| Compound | Space group | Case | Theory | Mean atomic volume [Å3/atom] | experiment |
|---|---|---|---|---|---|
| AgCu2Ti2 | R3m | - | GGA-PBE | 15 | - |
| HfTiO4 | I41md | +2.25% biaxial strain in the (001) plane | SevenNet-0 (machine-learned potential) | 12 | - |
| AgS2Sb | Pmmm | - | GGA-PBEsol | 24 | AgS2Sb (C2/c): volume = 23.17 Å³/atom (diffraction) |
| GeSi | P-6m2 | +2% [11-20] uniaxial strain | Tersoff (force field) | 22 | - |
| Br6Cs2HgPb | P4/mmm | - | GGA-PBE | 40 | - |
| As2Ni2Sr | I4/mmm | under biaxial strain of -1.2% in the (001) plane | GGA-PBE | 18 | - |
| Mn6GaAgN2 | Fm-3m | - | LDA | 10 | - |
| A-type Lu2O3 | - | - | r²SCAN | 12 | Lu2O3 (I213): volume = 14.02 Å³/atom (diffraction) |
| Nb3Zr5 | Pm | - | LDA | 20 | - |
| C2SiTi | R3m | - | GGA-PBE | 12 | - |
| Al4InP5 | R3m | -1% [0001] uniaxial strain | SCAN | 21 | - |
| 10H-SZn | - | +3% [11-20] uniaxial strain | GGA-PBEsol | 19 | unstrained SZn (10-layer polytype, P63mc): volume = 19.76 Å³/atom (diffraction) |
| Zn2SSe | P3m1 | -0.75% biaxial strain in the (0001) plane | Stillinger-Weber (force field) | 21 | - |
| MnOsTi2 | Fm-3m | - | GGA-PBE | 14 | - |
| Ge2SiSn | P3m1 | under biaxial strain of -1% in the (0001) plane | GGA-PBE | 25 | - |
| HfTaTe4 | P2/m | - | rev-vdW-DF2 | 28 | - |